Computed values

Formula  Symmetry  Case  measured  Functional  Remark  Result
Cr2O11Ta2  R-3m  -  -  r²SCAN+U+rVV10  -  cell volume per atom 14 Å³/atom
Ba2N3Nb  C2/c  -  -  the study of doping limits (r²SCAN, against HSE06's band edges)  -  n-type pinning energy below the CBM -0.46 eV; p-type Fermi level limit above Ev 0.79 eV
HfO4Ti  P21212  -  HfO4Ti (orthorhombic alpha-PbO2 type, disordered, Pbcn): formation enthalpy = -2034 kJ/mol (powder, 298 K, oxide-melt solution calorimetry with tabulated oxide enthalpies)  r²SCAN+rVV10  -  formation energy per atom -3.6 eV atom⁻¹
Ag23NaO32P8  I-4  -  -  r²SCANh  -  cell volume per atom 14 Å³/atom
(111) Ga17Ru7Zr6 surface  Fm-3m  -  -  r²SCAN  -  E_surf 1.7 J m-2
LaZnC  C2/m  -  -  r²SCAN  the magnetic order is undecided  magnetization M 0.1 μB per atom
BaGeO3  P212121  -  -  r²SCAN  -  theoretical band gap 4.3 eV
(210) AlCeRu surface  Pnma  -  -  r²SCAN  perhaps lowered by a distortion  E_surf 1.2 J m-2
(0001) AlSi3W2 surface  P3112  -  -  RPBE  -  adsorption energy of intact H2 (RPBE) -0.64 eV
(021) BaBiNO5 surface  Cm  -  -  r²SCAN+rVV10  perhaps lowered by a distortion  E_surf 0.6 J m-2
NaHgAsO4  Cmcm  -  -  r²SCAN  -  cell volume per atom 14 Å³/atom
jeppeite (K2O13Ti6)  -  -  -  r²SCAN  -  magnetization M 0.0 μB per atom
(010) FeMnSi2 surface  P21  -  -  r²SCAN  -  r2SCAN-calculated energy of nondissociative adsorption of NH3 -1.01 eV
BaSr15Nb8O24N8  Cm  -  -  HSE  -  theoretical band gap 1.5 eV
Mo3W2  I4/mmm  -  -  r²SCAN  -  cell volume per atom 16 Å³/atom
Nb2GaC MAX phase  P63/mmc  (20-21) surface  -  GGA-PBEsol  -  E_surf 2.4 J m-2